Computed values

Crystal; Space group; Case; Method; Result; experiment
CaLaAlO4; I4mm; -; r2SCAN; net moment 0.00 μB per atom; -
K2TlCl3; C2/m; -; a learned potential, harmonic, on a structure that the potential relaxed and DFT didn't; "lowest optical phonon at Γ (negative if imaginary) by a learned potential 28 cm⁻¹; highest phonon at Γ without the LO shift by a learned potential 189 cm⁻¹; lowest phonon among the waves that double the cell (negative if imaginary) by a learned potential 15 cm⁻¹; most imaginary phonon (negative, or 0 if there is none) by a learned potential 0 cm⁻¹; top of the phonon spectrum by a learned potential 205 cm⁻¹; mean phonon frequency by a learned potential 105 cm⁻¹"; -
BaGe2B2O8; P-3c1; temperature: 300; Boltzmann equation in r2SCAN; mean width of the phonons, as a share of their frequency, at 300 K by the Boltzmann equation in r2SCAN 10.3 %; -
inverse perovskite LiSrF3; -; -; r2SCAN, of the electrons alone, at long wavelengths; "refractive index 1.527; birefringence 0.000"; -
RbSrBi; Pnma; -; r2SCAN+rVV10; "share of the heat-carrying phonons' scattering that is by four-phonon collisions at 300 K by the Boltzmann equation in r2SCAN 12 %; lattice thermal conductivity in its best direction at 300 K by the Boltzmann equation in r2SCAN 1.22 W/(m K)"; -
V4AuAlC2; P-6m2; -; phonons alone in PBEsol, at 300 K; mean free path of electrons at 300 K 8.8 nm; -
Y4NiZn3; Im-3m; -; r2SCAN; net moment 0.00 μB per atom; -
KI2O5F; Pc; -; r2SCAN; "density 3.86 g/cm³; energy above competing phases 19 meV/atom; cohesive energy 2.92 eV/atom"; -
NaLi(NO3)2; R-3; -; r2SCAN; static permittivity 5.9; -
δ-RbPbI3; -; -; r2SCAN+rVV10; net moment 0.00 μB per atom; -
Ir3O6(O2); P2/m; -; r2SCAN; "width of the hyperbolic range of photon energy 0.00 eV; chroma C* 29; lightness L* 61; redness a* 15; yellowness b* 25; least plasma energy over polarisations 1.42 eV"; -
Sr2YbPt2; P-3m1; -; r2SCAN; energy of formation -0.85 eV per atom; -
PbSn(CN2)2; Pmc21; -; r2SCAN+rVV10; net moment 0.00 μB per atom; -
NbSe2; C2/m; -; r2SCAN; energy of formation -0.96 eV per atom; -
CaMgGe; Pnma; -; HSE06; calculated least direct gap 0.38 eV; -
AcSb2O4I; Amm2; -; r2SCAN+rVV10; net moment 0.00 μB per atom; -
rock-salt LaS; Fm-3m; -; r2SCAN; resistivity at 300 K 17.2 μΩ cm; resistivity 25 μΩ cm (295 K)
RbBa3S4; Pm-3m; -; r2SCAN; energy of formation -1.92 eV per atom; -
Te2SO7; Pmn2_1; -; r2SCAN+D4; "lowest optical vibration at Γ 57 cm⁻¹; highest vibration at Γ, with the longitudinal shift 1233 cm⁻¹; least principal static permittivity 10.95"; -
TeS2; C2; -; r2SCAN; energy of formation 0.06 eV per atom; -
Th2Pb; I4/mcm; -; isotropic Eliashberg theory in PBEsol; superconducting temperature by isotropic Eliashberg theory 0.0 K; -
KNaB2O4; R3; -; r2SCAN; "density 2.43 g/cm³; energy above competing phases 26 meV/atom; cohesive energy 5.63 eV/atom"; -
Li7Rh; Fm-3m; -; PBEsol; volume 15.2 Å³ per atom; -
Mg3NiPt2Sn3; Imm2; -; r2SCAN, from the optical spectrum; plasma energy of the free electrons 6.33 eV; -